Within PBEsol, SrSiO3 in Pm-3m (at 10 GPa) (remark: without LO-TO splitting) is found to have a top zone-centre optical mode of 682 cm-1.

orthorhombic NbPt2 in Immm, no. 71 (at the lattice parameters of NbCo2) was studied in PET-OMat-S (machine-learned potential) (remark: without LO-TO splitting), where its top zone-centre optical mode equals 299 cm-1.

2H-silicon carbide (+0.8% isotropic strain within the (11-20) plane) was studied in PBEsol (remark: without LO-TO splitting), where its top zone-centre optical mode equals 810 cm-1. As measured, unstrained SiC (3-layer polytype, F-43m) has a highest zone-centre phonon of 795 cm⁻¹ (Raman).

NbNi in P4/nmm was studied in HISS (remark: without LO-TO splitting), where its top zone-centre optical mode equals 271 cm-1.

Within r2SCAN, rhombohedral ordered HgS0.25Te0.75 in R3m, no. 160 (remark: without LO-TO splitting) is found to have a top zone-centre optical mode of 236 cm-1.

Within r2SCAN, KRbAu2 in P4/mmm (remark: without LO-TO splitting) is found to have a top zone-centre optical mode of 132 cm-1.

orthorhombic Zr2SSeTe2 in Imm2, no. 44 was studied in LDA (remark: without LO-TO splitting), where its top zone-centre optical mode equals 276 cm-1.

Within HSE06, tetragonal Ta3In in P4/mmm, no. 123 (remark: without LO-TO splitting) is found to have a top zone-centre optical mode of 187 cm-1.

cubic PdGa2F6 in Fm-3m, no. 225 was studied in r2SCAN (remark: without LO-TO splitting), where its top zone-centre optical mode equals 596 cm-1.

Within HSE06, trigonal La3In2Ga in P-3m1, no. 164 (under uniaxial strain of +0.75% in the [11-20] direction) (remark: without LO-TO splitting) is found to have a top zone-centre optical mode of 147 cm-1.

tetragonal Nb5Mo3 in P4/mmm, no. 123 (at 4.5 gigapascals) was studied in r2SCAN (remark: without LO-TO splitting), where its top zone-centre optical mode equals 260 cm-1.

hexagonal IrGa in P6_3/mmc, no. 194 was studied in r2SCAN (remark: without LO-TO splitting), where its top zone-centre optical mode equals 331 cm-1.

Within PBEsol, TiTaWRu3 in P3m1 (remark: without LO-TO splitting) is found to have a top zone-centre optical mode of 238 cm-1.

monoclinic ZnTeO4 in P2/c, no. 13 was studied in PBEsol (remark: without LO-TO splitting), where its top zone-centre optical mode equals 751 cm-1.

trigonal BaPbSO6 in P312, no. 149 was studied in LDA (remark: without LO-TO splitting), where its top zone-centre optical mode equals 717 cm-1.

Within HSE06, tetragonal MgSc2Ru in P4/mmm, no. 123 (remark: without LO-TO splitting) is found to have a top zone-centre optical mode of 304 cm-1.

cubic CaAg2In in Fm-3m, no. 225 (at 1.5 gigapascals) was studied in HSE06 (remark: without LO-TO splitting), where its top zone-centre optical mode equals 203 cm-1.

calcium ferrite-type CaAl2O4 in Pnma, no. 62 was studied in r2SCAN (remark: without LO-TO splitting), where its top zone-centre optical mode equals 795 cm-1.

Within PET-OMAD-S (machine-learned potential), tetragonal BaCdAl in I4/mmm, no. 139 (at the lattice parameters of BaMgAl) (remark: without LO-TO splitting) is found to have a top zone-centre optical mode of 222 cm-1.

tetragonal CuCd2AlS4 in I-4, no. 82 was studied in r2SCAN (remark: without LO-TO splitting), where its top zone-centre optical mode equals 435 cm-1.

Within PBEsol, tetragonal Li2CdSiSe4 in I-4, no. 82 (under uniaxial strain of -0.8% in the [100] direction) (remark: without LO-TO splitting) is found to have a top zone-centre optical mode of 408 cm-1.

Within PBEsol, trigonal CsScGeBr6 in P312, no. 149 (at 1 gigapascals) (remark: without LO-TO splitting) is found to have a top zone-centre optical mode of 261 cm-1.

ilmenite-type zinc metagermanate in R-3, no. 148 was studied in r2SCAN (remark: without LO-TO splitting), where its top zone-centre optical mode equals 708 cm-1.

Within PBEsol, monoclinic RbAg2AuS2 in C2/m, no. 12 (+0.8% isotropic strain within the (010) plane) (remark: without LO-TO splitting) is found to have a top zone-centre optical mode of 354 cm-1.

tetragonal Lu2MoO6 in I-42m, no. 121 was studied in PBEsol (remark: without LO-TO splitting), where its top zone-centre optical mode equals 947 cm-1.

rhombohedral Ta4Mo in R-3m, no. 166 (under uniaxial strain of +0.75% in the [11-20] direction) was studied in PBEsol (remark: without LO-TO splitting), where its top zone-centre optical mode equals 207 cm-1.

trigonal ordered HgSe0.5Te0.5 in P3m1, no. 156 (at the lattice parameters of Cd2SeTe) was studied in PBEsol (remark: without LO-TO splitting), where its top zone-centre optical mode equals 173 cm-1.

Within SevenNet-l3i5 (machine-learned potential), hexagonal Ta2WMoP4 in P-6m2, no. 187 (remark: without LO-TO splitting) is found to have a top zone-centre optical mode of 441 cm-1.

trigonal NbSnSeTe3 in P3m1, no. 156 was studied in rVV10 (remark: without LO-TO splitting), where its top zone-centre optical mode equals 249 cm-1.

Within PET-OMat-S (machine-learned potential), tetragonal LaTaN2Se in P4mm, no. 99 (remark: without LO-TO splitting) is found to have a top zone-centre optical mode of 564 cm-1.

Within PBEsol, orthorhombic GaAl2N3 in Imm2, no. 44 (+1.5% uniaxial deformation along [001], cell otherwise fixed) (remark: without LO-TO splitting) is found to have a top zone-centre optical mode of 704 cm-1.

Within PBEsol, trigonal RbLiCdS2 in P3m1, no. 156 (remark: without LO-TO splitting) is found to have a top zone-centre optical mode of 333 cm-1.